DFT results

| compound | space group | system | functional | remark | result | measured |
|---|---|---|---|---|---|---|
| Fe4PtNi | Cmmm | +1.6% biaxial strain in the (001) plane, other dimensions held | PBEsol | doubtful | strain energy per atom 7.245 meV/atom | - |
| CuWO₃F₂ | P2₁/m, #11 | at a pressure of 4 GPa | HSE06 | - | magnetization M 0.1 μB/atom | - |
| CsIF2 | R-3m | - | DD-r²SCANH | - | theoretical E_g^dir 6.254 eV | - |
| C15 HfNi₂ | - | - | PBEsol | - | D(E) averaged from about 0.2 eV below to about 0.2 eV above E_F 0.648 states/eV per atom; G_H 93.25 GPa; VRH Young's modulus 241.7 GPa; single-crystal elastic constant C11 307.3 GPa; single-crystal elastic constant C12 142.5 GPa; single-crystal elastic constant C44 101.3 GPa | - |
| C3H9ClSi | P21/m | +1.8% shear strain between [001] and [010] | r²SCAN+D3(BJ) | - | theoretical band gap 6.5 eV | - |
| Cu₂SnTe₃ | Imm2, #44 | +1% biaxial strain parallel to (010) | r²SCAN | - | cell length a 4.406 Å; lattice constant b 12.89 Å; unit-cell parameter c 6.142 Å; crystallographic density D_x 5.983 g cm⁻³; nearest-neighbor distance averaged over all atoms 2.620 Å; minimum first-shell coordination distance d_min of Cu 2.584 Å | Cu2SnTe3 (Imm2): a = 4.274, b = 12.833 Å (powder XRD, on the paper's own axes); unstrained Cu2SnTe3 (cubic, F-43m): density = 6.29 g/cm³ (X-ray density from lattice parameters) |
| Nb₂WHfO₈ | Cmmm, #65 | lattice fixed to that of Nb₂WTiO₈ | r²SCAN+D3(BJ) | - | D(E) averaged from about 0.4 eV below to about 0.4 eV above E_F 0.425 states/eV per atom | - |
| C₁₄H₂₄N₂NiO₁₅P₄ | C2/c, #15 | at a pressure of 1 GPa | rVV10 | - | cell length a 18.73 Å; lattice constant b 17.48 Å; unit-cell parameter c 7.086 Å; crystallographic density D_x 1.974 g cm⁻³; nearest-neighbor distance averaged over all atoms 1.181 Å; minimum first-shell coordination distance d_min of O 1.000 Å | - |
| YCu₃B₂ | P6/mmm, #191 | - | r²SCAN | - | formation enthalpy 0.0 eV per atom | - |
| In₂AlN₂As | P3m1, #156 | (0001) biaxial strain, ε_∥ = +2%, ε_⊥ = 0 | GAM | - | ⟨σ_∥⟩ (tension positive) 3.263 GPa | - |
| HfFeNi6 | P4/mmm | +2% uniaxial strain along [001], other dimensions held | PBEsol | - | nearest-neighbor distance averaged over all atoms 2.490 Å; minimum first-shell coordination distance d_min of Hf 2.549 Å; first-shell Hf bond distance (max.) 2.610 Å | - |
| TlCuSnTe₃ | P2₁/m, #11 | - | PET-OMAD-S (machine-learned potential) | - | G_H 14.86 GPa; VRH Young's modulus 38.37 GPa; Poisson's ratio (Voigt–Reuss–Hill average) 0.291; longitudinal acoustic velocity (polycrystalline average) 2.606 km/s; transverse acoustic velocity v_T in polycrystalline form 1.414 km/s; elastic-constant Debye temperature T_D 153.5 K | - |
| ordered Al₀.₅Ga₀.₅N | P3m1, #156 | uniaxially strained by +2.4% along [0001] | PBEsol | - | theoretical band gap 2.6 eV | - |
| Ti₄C₂SnPb | P2/m, #10 | - | MS0 | - | atomic volume 15 Å3/atom | - |
| Rb₂KAg₃Bi₂ | R3̄m, #166 | - | r²SCAN50 | - | theoretical E_g^dir 3.766 eV | - |
| ordered Cs₀.₅Rb₀.₅MgSb₀.₇₅As₀.₂₅ | I4mm, #107 | - | HISS | - | single-crystal elastic constant C13 11.44 GPa; single-crystal elastic constant C33 23.79 GPa; single-crystal elastic constant C44 8.96 GPa; Poisson's ratio (Voigt–Reuss–Hill average) 0.226; longitudinal acoustic velocity (polycrystalline average) 3.102 km/s; transverse acoustic velocity v_T in polycrystalline form 1.846 km/s | - |